crystal & space group & case & functional & remark & volume per atom [Å3/atom] & measured \\
\hline
HfFe$_{3}$PtNi & Pmm2 & at 2.5 GPa & MACE-MPA-0 (machine-learned potential) & doubtful: it relaxed to a cell whose proportions differ from the given one's by over 8% & 13.7 & - \\
MgYAu2 & Amm2 & - & GGA-PBEsol & - & 21.3 & - \\
ordered Ba$_{0.8}$Ca$_{0.2}$O & I4/m & - & PBEsol+D3 & - & 19.0 & - \\
MgSc2GeN4 & I-42m & -0.5% uniaxial strain along [100] & GGA-PBEsol & - & 13.1 & - \\
TiMo$_{3}$W$_{2}$PtIr & Pm & - & r2SCAN meta-GGA & - & 15.5 & - \\
BaSb4O6 & P4/mmm & - & GGA-PBEsol & - & 15.8 & - \\
V3WTi2C6 & P-3m1 & - & HSE06 hybrid DFT & - & 9.3 & - \\
ZrFeNi$_{6}$ & P4/mmm & - & GGA-PBEsol & - & 11.6 & - \\
AuIn2 & Fm-3m & +0.75% uniaxial strain along [111] & GGA-PBEsol & - & 23.4 & unstrained AuIn2 (Fm-3m): volume = 22.91 Å³/atom (diffraction) \\
trigonal tellurium & - & - & DFT-LDA & - & 31.0 & volume = 34.00 Å³/atom (diffraction) \\
GeSb6S10 & R-3m & - & r2SCAN+rVV10 & - & 23.7 & - \\
Zr$_{4}$Ag$_{3}$Pd$_{5}$Sn$_{4}$ & P$\bar{4}$3m & - & r2SCAN meta-GGA & - & 18.5 & - \\
YGe$_{3}$ & Cmcm & +2% biaxial strain in the (100) plane & HSE06 hybrid DFT & - & 21.0 & - \\
CdCu$_{2}$O$_{3}$ & Cmmm & - & GGA-PBEsol & - & 11.5 & - \\
CaRu$_{2}$BPb$_{2}$ & P4/mmm & - & GGA-PBEsol & - & 19.3 & - \\
tungsten digermanide & I4/mmm & - & HSE06 hybrid DFT & - & 14.9 & - \\
hexachlorobenzene & P2$_{1}$/c & - & PET-MAD-S 1.6+D3(BJ) (machine-learned potential) & - & 18.6 & - \\
cubic perovskite lanthanum gallate & - & - & vdW-DF-C09 & - & 11.7 & LaGaO3 (Pnma): volume = 11.74 Å³/atom (diffraction) \\
C$_{8}$H$_{4}$N$_{2}$Se$_{2}$ & P2$_{1}$/c & - & r2SCAN+D3(BJ) & - & 12.3 & - \\
K$_{2}$NaUBr$_{6}$ & Fm$\bar{3}$m & - & SevenNet-0 (machine-learned potential) & - & 38.6 & - \\
Sc$_{3}$RuCoAl$_{3}$Ga & P$\bar{6}$ & - & GGA-PBEsol & - & 16.3 & - \\
ordered Sr$_{2}$Au$_{2}$As$_{0.5}$P$_{0.5}$Bi & P3m1 & - & PET-MAD-S 1.6 (machine-learned potential) & - & 27.1 & - \\
Ta$_{4}$Nb$_{3}$W & P4/mmm & -1.6% uniaxial strain along [100] & PET-MAD-S 1.6 (machine-learned potential) & - & 17.8 & - \\
Nb$_{8}$Rh & I4/mmm & - & GFN1-xTB (tight binding) & - & 18.3 & - \\
Ga$_{2}$Se$_{2}$Te & I4$_{1}$md & -0.75% biaxial strain in the (001) plane & r2SCAN meta-GGA & - & 28.8 & unstrained Ga2Se2Te (I41md): volume = 28.26 Å³/atom (diffraction) \\
LiCa5Zn5Sn & Imm2 & - & GGA-PBEsol & - & 22.6 & - \\
chalcopyrite silver gallium sulfide & - & +3.6% biaxial strain in the (100) plane & mBEEF & - & 22.5 & unstrained AgGaS2 (I-42d): volume = 21.15 Å³/atom (diffraction) \\
LaAgAsF & P4/nmm & - & HSE06 hybrid DFT & - & 19.1 & - \\
Hf4Co2Cu & R-3m & - & PET-MAD-S 1.6 (machine-learned potential) & - & 17.3 & - \\
Ag3HfRh8 & P3m1 & - & BEEF-vdW & - & 16.3 & - \\
nitrogen & C222$_{1}$ & at 2 GPa & r2SCAN+D3(BJ) & - & 15.7 & - \\
Ge5Se7 & C2/m & - & r2SCAN meta-GGA & - & 24.3 & - \\